DFT results

zincblende cadmium(II) telluride
functional: PBEsol
remark: doubtful
one-third of the trace of the high-frequency dielectric tensor: 9.054
average lattice thermal conductivity at 300 K: 6.517 W/(m·K)
lattice thermal conductivity (κxx + κyy + κzz)/3 at 300 K with one isotope per element: 6.676 W/(m·K)
directionally averaged long-wavelength refractive index: 3.009
experiment: electronic permittivity = 7.2 (optical dielectric constant), thermal conductivity = 7.5 W/(m K) (300 K), refractive index = 2.69 (single crystal, typical value)

CsZnP [P63/mmc, no. 194]
functional: PBEsol
remark: doubtful
one-third of the trace of the high-frequency dielectric tensor: 8.668
directionally averaged long-wavelength refractive index: 2.944

BeMg3Te4 [Cm, no. 8]
functional: r2SCAN
one-third of the trace of the high-frequency dielectric tensor: 5.437
directionally averaged long-wavelength refractive index: 2.332

MgZn3SeS2Te [Amm2, no. 38]
functional: r2SCAN
one-third of the trace of the high-frequency dielectric tensor: 5.755
directionally averaged long-wavelength refractive index: 2.399

K2TlAsBr6 [R3, no. 146], keeping the K2TlAsCl6 lattice
functional: PBEsol
remark: doubtful
one-third of the trace of the high-frequency dielectric tensor: 6.342
directionally averaged long-wavelength refractive index: 2.518

Cs2PoI6 [I4/m], +1.5% biaxial strain in the (001) plane
functional: r2SCAN+D3(BJ)-ATM
one-third of the trace of the high-frequency dielectric tensor: 4.408
directionally averaged long-wavelength refractive index: 2.100
refractive index difference ne − no: 0.009

AlVO4 [Fd-3m]
functional: AK13
one-third of the trace of the high-frequency dielectric tensor: 3.811
directionally averaged long-wavelength refractive index: 1.952
refractive index difference ne − no: 0.000

Mg2GeO4 (magnesium orthogermanate) [P-3m1, no. 164], keeping the Mg2SiO4 lattice
functional: r2SCAN+D3(BJ)-ATM
one-third of the trace of the high-frequency dielectric tensor: 2.967
directionally averaged long-wavelength refractive index: 1.723
refractive index difference ne − no: 0.048
experiment: unstrained Mg2GeO4 (Fd-3m): refractive index = 1.769 (powder, at 589 nm, grain immersion in white light)

LuScAl2O6 [R3, no. 146]
functional: r2SCAN
one-third of the trace of the high-frequency dielectric tensor: 3.879
directionally averaged long-wavelength refractive index: 1.970
refractive index difference ne − no: -0.054

Zr3SnO8 [I-42m, no. 121]
functional: r2SCAN
one-third of the trace of the high-frequency dielectric tensor: 4.936
directionally averaged long-wavelength refractive index: 2.222
refractive index difference ne − no: -0.106

Ba2Ca2SiGeS8 [Pm, no. 6]
functional: r2SCAN
one-third of the trace of the high-frequency dielectric tensor: 4.578
directionally averaged long-wavelength refractive index: 2.140

two-layer pseudowollastonite (monocalcium silicate) [C2/c, no. 15], under biaxial strain of -1% in the (001) plane
functional: r2SCAN+D4
one-third of the trace of the high-frequency dielectric tensor: 2.730
directionally averaged long-wavelength refractive index: 1.652
experiment: unstrained CaSiO3 (α, pseudowollastonite, C2/c): refractive index = 1.615

Ca2SnSe2S [Imm2, no. 44]
functional: PBEsol
remark: doubtful
one-third of the trace of the high-frequency dielectric tensor: 10.38
directionally averaged long-wavelength refractive index: 3.222

K4Pd2S3O3 [Cm, no. 8]
functional: PBEsol
remark: doubtful
one-third of the trace of the high-frequency dielectric tensor: 8.764
directionally averaged long-wavelength refractive index: 2.960

Be5CdTe6 [P31m, no. 157]
functional: PBEsol
one-third of the trace of the high-frequency dielectric tensor: 7.785
directionally averaged long-wavelength refractive index: 2.790
refractive index difference ne − no: 0.023

RbKPtH2 [R3m, no. 160]
functional: EV93
one-third of the trace of the high-frequency dielectric tensor: 3.119
directionally averaged long-wavelength refractive index: 1.766
refractive index difference ne − no: -0.106

CsAgCdSe2 [Cmme]
functional: PBEsol
one-third of the trace of the high-frequency dielectric tensor: 5.790
directionally averaged long-wavelength refractive index: 2.406

La2Al2SeS3 [Pm, no. 6]
functional: r2SCAN
one-third of the trace of the high-frequency dielectric tensor: 11.09
directionally averaged long-wavelength refractive index: 3.330

MgBeSi2P4 [I-4, no. 82]
functional: PBEsol
remark: doubtful
one-third of the trace of the high-frequency dielectric tensor: 9.523
directionally averaged long-wavelength refractive index: 3.086

ScCuO2 [P-421m, no. 113]
functional: r2SCAN+D3(BJ)
remark: doubtful
one-third of the trace of the high-frequency dielectric tensor: 6.482
directionally averaged long-wavelength refractive index: 2.546

Na2LiRhH6 [P-3m1, no. 164]
functional: PBEsol
one-third of the trace of the high-frequency dielectric tensor: 3.275
directionally averaged long-wavelength refractive index: 1.810
refractive index difference ne − no: 0.019

NaLi2TaSSe3 [Cm]
functional: r2SCAN
one-third of the trace of the high-frequency dielectric tensor: 2.853
directionally averaged long-wavelength refractive index: 1.689

YSc2In2N5 [Cm, no. 8], (001)-plane biaxial strain: +4.5%, cell clamped out of plane
functional: PBEsol
remark: doubtful
one-third of the trace of the high-frequency dielectric tensor: 10.21
directionally averaged long-wavelength refractive index: 3.195

LiNb3O8 (lithium triniobate) [Cm, no. 8]
functional: r2SCAN
one-third of the trace of the high-frequency dielectric tensor: 4.518
directionally averaged long-wavelength refractive index: 2.126

K3InI4 [I4/mmm, no. 139], under uniaxial strain of +3% in the [100] direction
functional: PBEsol
one-third of the trace of the high-frequency dielectric tensor: 3.910
directionally averaged long-wavelength refractive index: 1.977

Rb3GaF6 [P-1, no. 2]
functional: r2SCAN
one-third of the trace of the high-frequency dielectric tensor: 2.046
directionally averaged long-wavelength refractive index: 1.430

CaTiO3 (calcium titanium trioxide) [R-3, no. 148]
functional: PBEsol
one-third of the trace of the high-frequency dielectric tensor: 4.744
directionally averaged long-wavelength refractive index: 2.178
refractive index difference ne − no: -0.241
experiment: CaTiO3 (Pnma): electronic permittivity = 6 (300 K); CaTiO3 (perovskite, Pnma): refractive index = 2.34 (natural mineral), size of the birefringence = 0.017 (at 589 nm)

CsScGeBr6 [P312, no. 149], under an applied pressure of 2 GPa
functional: PBEsol
one-third of the trace of the high-frequency dielectric tensor: 4.316
directionally averaged long-wavelength refractive index: 2.078

Ag2Au2SnPbO4 [C2, no. 5], under biaxial strain of +1% in the (001) plane
functional: r2SCAN
remark: doubtful
one-third of the trace of the high-frequency dielectric tensor: 7.619
directionally averaged long-wavelength refractive index: 2.760

Ba4Bi3SbO10 [P1, no. 1]
functional: r2SCAN
one-third of the trace of the high-frequency dielectric tensor: 4.659
directionally averaged long-wavelength refractive index: 2.158

BaGa2Se2Te2 [Cccm]
functional: r2SCAN
one-third of the trace of the high-frequency dielectric tensor: 6.270
directionally averaged long-wavelength refractive index: 2.504

K2Rb2SSe [P4mm, no. 99]
functional: AK13
one-third of the trace of the high-frequency dielectric tensor: 2.699
energy at which optical absorption first reaches 10 per micrometre: 6.226 eV
optical reflectivity at a wavelength of 589 nm: 6.044 %
n(589 nm): 1.652
imaginary refractive index (589 nm): 0.000
n(193 nm): 2.691